Q: What does HSE give for MnO (I4̄m2)?
A: The computed direct band gap is 2.00 eV.

Task: estimate the HSE result for Al2CO (Pna21).
Answer: computed direct band gap 4.42 eV

Task: estimate the r2SCAN+U result for Cs₂F₆FeI (P4/m).
Answer: computed direct band gap 0.15 eV

Task: estimate the r²SCAN result for KO₈S₂Sc (C2/m).
Answer: computed direct band gap 4.99 eV

Q: What does HSE give for Tb(OH)3 (P2/m) (remark: 4f levels left out)?
A: The computed direct band gap is 4.66 eV.

Task: estimate the HSE result for I₃MgNa (C2/c).
Answer: computed direct band gap 4.29 eV

Task: estimate the r2SCAN+U result for LiMnNi₂O₄ (C2/c).
Answer: computed direct band gap 1.56 eV

Q: What does r2SCAN+U give for Al₃Fe₂Li₅O₁₀ (C2/m)?
A: The computed direct band gap is 2.00 eV.

Task: estimate the HSE result for Be₃H₈Mg (P4̄).
Answer: computed direct band gap 6.75 eV

Q: What does HSE give for B₂BeC₂ (Imm2)?
A: The computed direct band gap is 1.62 eV, the mass density is 2.33 g/cm3 and the E_compound − E_competing phases is 63 meV per atom.

Q: What does HSE give for CdKSb (P4/nmm)?
A: The computed direct band gap is 0.34 eV.

Task: estimate the HSE result for CsI₅Sn₂ (I4/mcm).
Answer: computed direct band gap 2.35 eV

Q: What does HSE give for O₃RuY (Pnma)?
A: The computed direct band gap is 1.83 eV.
Measurements on it find a band gap of 0.07 eV (temperature dependence of resistivity).

Q: What does r2SCAN+rVV10 give for Mn₇O₈ (Fm3̄m)?
A: The computed direct band gap is 0.98 eV.

Task: estimate the HSE result for Cl₄CsLu (P2/c).
Answer: computed direct band gap 6.67 eV

Task: estimate the r2SCAN+U result for F₆MnTl₂ (Fm3̄m).
Answer: computed direct band gap 2.87 eV